First-principles data

Rh<sub>2</sub>Sb [Fm-3m] was studied in DFT (LDA), where its density of states within about 0.2 eV of the Fermi level equals 0.423 states/eV per atom and its mean Fermi velocity equals 6.963 10⁵ m/s.
Zn<sub>5</sub>S<sub>3</sub>Te<sub>2</sub> [I4/mmm] was studied in DFT (LDA), where its density of states within about 0.2 eV of the Fermi level equals 0.146 states/eV per atom.
TaWC2 [P4/mmm] was studied in LAK, where its density of states within about 0.2 eV of the Fermi level equals 0.382 states/eV per atom and its mean Fermi velocity equals 8.828 10⁵ m/s.
AuBiO<sub>2</sub> [P4mm] was studied in DFT (PBEsol) (remark: doubtful), where its density of states within about 0.2 eV of the Fermi level equals 0.185 states/eV per atom.
In<sub>3</sub>Ga<sub>2</sub>Sb<sub>4</sub>As [R3m] was studied in DFT (r2SCAN), where its density of states within about 0.2 eV of the Fermi level equals 0.059 states/eV per atom.
PtSb [F-43m] was studied in LAK, where its density of states within about 0.2 eV of the Fermi level equals 0.701 states/eV per atom, its mean Fermi velocity equals 7.944 10⁵ m/s and its energy relative to the P63/mmc structure equals 45.51 meV/atom.
Within DFT (PBEsol), Mg<sub>6</sub>HgSn [P4/mmm] is found to have a density of states within about 0.2 eV of the Fermi level of 0.420 states/eV per atom.
Ru2RhPt [P2/m] (at 5 GPa) was studied in DFT (PBEsol), where its density of states within about 0.2 eV of the Fermi level equals 1.158 states/eV per atom and its mean Fermi velocity equals 4.665 10⁵ m/s.
Within PBE+SOC, BaCoFeAs2 [I-4m2] (+1% biaxial strain in the (001) plane) is found to have a density of states within about 0.2 eV of the Fermi level of 0.572 states/eV per atom.
Fe<sub>3</sub>Sn [P6<sub>3</sub>/mmc] was studied in WC, where its density of states within about 0.2 eV of the Fermi level equals 0.638 states/eV per atom, its spin polarisation near the Fermi level equals -10.21 % and its largest spin moment on one atom equals 2.223 μB. Experimentally, Fe3Sn (P63/mmc) has an ordered moment of 2.27 μB (single crystal, for Fe, 2 K, SQUID saturation magnetisation per Fe).
Within AM05, Sr2NbZrO6 [P4/mmm] (at 15 GPa) is found to have a density of states within about 0.2 eV of the Fermi level of 0.186 states/eV per atom.
SiC [P63/mmc] (at 10 GPa) was studied in WC, where its density of states within about 0.2 eV of the Fermi level equals 0.113 states/eV per atom and its enthalpy relative to the zinc blende structure equals 600.0 meV/atom.
BiTe<sub>3</sub> [R3m] was studied in PBE+D4, where its density of states within about 0.2 eV of the Fermi level equals 0.659 states/eV per atom and its mean Fermi velocity equals 7.405 10⁵ m/s.
Within DFT (PBEsol), MgCuPCl [Pmm2] (-1.5% uniaxial deformation along [100]) is found to have a density of states within about 0.2 eV of the Fermi level of 0.244 states/eV per atom and a mean Fermi velocity of 4.840 10⁵ m/s.
SbGa<sub>2</sub>P<sub>2</sub>As [Imm2] was studied in DFT (PBE), where its density of states within about 0.2 eV of the Fermi level equals 0.425 states/eV per atom.
Within LAK, PbMgTa<sub>2</sub>N<sub>4</sub> [I-4m2] is found to have a density of states within about 0.2 eV of the Fermi level of 0.403 states/eV per atom.